compound & symmetry & case & method & remark & result & lab value \\
\hline
CaF2-type NiSi2 & - & - & SevenNet-0 (machine-learned potential) & - & bulk modulus B 149 GPa & - \\
MnNi5 & Amm2 & - & r2SCAN+rVV10 & - & total magnetic moment per atom 1.20 μ_B/atom & - \\
Sr4RhAu & P4/mmm & 1 + 1 superlattice & HSE06 & - & calculated bandgap 0.00 eV & - \\
Zr3Ti3CN2 & P-31m & 2 + 2 superlattice & HLE17 & - & DOS near E_F (about ±0.4 eV) 0.817 states/eV per atom; electron spin polarization in an energy window around E_F -14.40 %; max. atomic spin moment m_s 0.366 μB & - \\
CsRbCaMgSb2 & Pm & 2 + 2 superlattice & PET-OMat-S (machine-learned potential) & - & cell volume per atom 39.4 Å^3/atom & - \\
SnPbTe2 & P4/mmm & 1 + 1 superlattice & SevenNet-0 (machine-learned potential) & - & cell volume per atom 34.3 Å^3/atom & - \\
LiRuNiGa & F-43m & - & r²SCAN & - & ΔH_f -0.17 eV per atom & - \\
CoSiGe & P4/mbm & 1 + 1 superlattice & r²SCAN & - & ΔH_f -0.06 eV per atom & - \\
CrHfTaC3 & Imm2 & - & SevenNet-0 (machine-learned potential) & - & cell volume per atom 11.0 Å^3/atom & - \\
CsNaZn2As2 & P4mm & - & HSE06 & - & ΔH_f -0.49 eV per atom & - \\
Zr4TeSe & C2/m & - & LDA & - & DOS near E_F (about ±0.4 eV) 0.610 states/eV per atom & - \\
LiTlBr2Cl2 & Cm & 1 + 1 superlattice & PET-OMat-S+D3(BJ) (machine-learned potential) & - & bulk modulus B 17 GPa & - \\
MnPd2Pt2Ni3 & P4/nmm & 2 + 2 superlattice & vdW-DF2 & - & calculated bandgap 0.00 eV & - \\
Os4Ga & I4/m & - & optB86b-vdW & - & DOS near E_F (about ±0.4 eV) 0.976 states/eV per atom & - \\
Ba2CuAs & Fm-3m & - & PBEsol & doubtful: the gap is so narrow that the bands may be inverted & electron band mass 0.12 mₑ & - \\
Mg2Sn2SbPAs2 & P1 & 1 + 1 superlattice & PET-MAD-S 1.6+D3(BJ) (machine-learned potential) & - & ΔH_f -0.33 eV per atom & - \\
UAsS & P4/nmm & - & r²SCAN & - & DOS near E_F (about ±0.4 eV) 0.774 states/eV per atom; electron spin polarization in an energy window around E_F 77.42 %; max. atomic spin moment m_s 2.549 μB & ordered moment 1.24 μB (for U, 4 K, neutron powder diffraction) \\
Al4Se3STe2 & Cm & - & SevenNet-l3i5 (machine-learned potential) & - & ΔH_f -0.78 eV per atom & - \\
Cs2MoI6 & P-3m1 & - & SCAN & - & total magnetic moment per atom 0.22 μ_B/atom & - \\
RbTlF2 & Amm2 & 3 + 3 superlattice & rev-vdW-DF2 & - & calculated bandgap 2.10 eV & - \\
NdCo2In & Pmma & - & PBEsol & doubtful: the run may have ended in a false, metastable or unconverged electronic or spin state & DOS near E_F (about ±0.4 eV) 2.605 states/eV per atom; electron spin polarization in an energy window around E_F 34.24 % & - \\
Sc2Ir4SnGe & P4/nmm & 2 + 2 superlattice & PBEsol & - & cell volume per atom 15.6 Å^3/atom & - \\
SnAt2 & - & sheet, two layers, turned 180°, At over At & MGGAC & - & ionization energy 5.56 eV & - \\
VCrB2 & C2/m & 4 + 4 superlattice & r²SCAN & - & ΔH_f -0.64 eV per atom & - \\